trigonal Cd₃Mg₃Se₅Te (P3m1) by WC -> calculated VBM–CBM gap 0.39 eV
La3RhZn2 (P4/mmm) by PBEsol+DMFT -> calculated VBM–CBM gap 0.00 eV
tetragonal Ta₃Ti (P4/nmm) by HSE06 -> calculated VBM–CBM gap 0.00 eV
rhombohedral AgAuMgLa (R3m) by HSEsol -> calculated VBM–CBM gap 0.00 eV
tetragonal AgZn₅Si (P4/mmm) by HSE06 -> calculated VBM–CBM gap 0.00 eV
rhombohedral ordered Ba₀.₈Ca₀.₂Te (R3̄m) by HSE06 -> calculated VBM–CBM gap 2.23 eV
hexagonal CdCaNH (P6₃mc) by B3PW91 -> calculated VBM–CBM gap 2.53 eV
kesterite Cu2ZnSnSe4 (I-4), -2% uniaxial strain along [001] by HSE06 -> calculated VBM–CBM gap 0.75 eV; vs expt.: unstrained Cu2ZnSnSe4 (I-4): band gap 1.0 eV
monoclinic ordered Mg₂Pd₃Sb₀.₅As₀.₅ (C2/m) by LDA -> calculated VBM–CBM gap 0.00 eV
rhombohedral InYS₂ (R3̄m) by HSE03 -> calculated VBM–CBM gap 1.38 eV
hexagonal V₂CIn (P6₃/mmc) by HSE06 -> calculated VBM–CBM gap 0.00 eV
monoclinic copper germanium sulphide, +1.5% biaxial (001) strain at constant perpendicular cell length by HISS -> calculated VBM–CBM gap 1.96 eV; vs expt.: unstrained Cu2GeS3 (Cc): band gap 1.59 eV (exciton photoluminescence)
monoclinic ordered CdSe₀.₂₅Te₀.₇₅ (Pm), biaxially strained by -1% in the (001) plane by TPSSh -> calculated VBM–CBM gap 1.25 eV
Ag2InAlSe4 (I-4) by AM05 -> calculated VBM–CBM gap 0.52 eV
trigonal Ga₃Au₃S₃Te₂Se (P31m) by HSE06+D3(BJ) -> calculated VBM–CBM gap 0.00 eV
triclinic GaAlCdSe₃Te (P1) by DD-RSH-CAM -> calculated VBM–CBM gap 2.87 eV